Simulation summary

Experimentally, unstrained LiC6 (P6/mmm) has a highest zone-centre phonon of 1595 cm⁻¹ (Raman).
Task: estimate the PET-OMAD-S (machine-learned potential) result for LiC6 (P6/mmm) (+3% biaxial strain in the (0001) plane) (remark: without LO-TO splitting).
Answer: maximum zone-center phonon frequency (no LO-TO splitting) 1234 cm⁻¹

Task: estimate the DFT (PBE) result for WAs (I41md, no. 109).
Answer: stiffness matrix element C13 153.5 GPa, stiffness matrix element C33 246.8 GPa and stiffness matrix element C44 74.98 GPa

Task: estimate the PET-OMat-S (machine-learned potential) result for NbPt2Ti3 (Pmc21, no. 26).
Answer: volume per atom 16.6 Å^3/atom

Q: What does DFT (PBEsol) give for MgZrCSe (P3m1)?
A: The volume per atom is 21.5 Å^3/atom.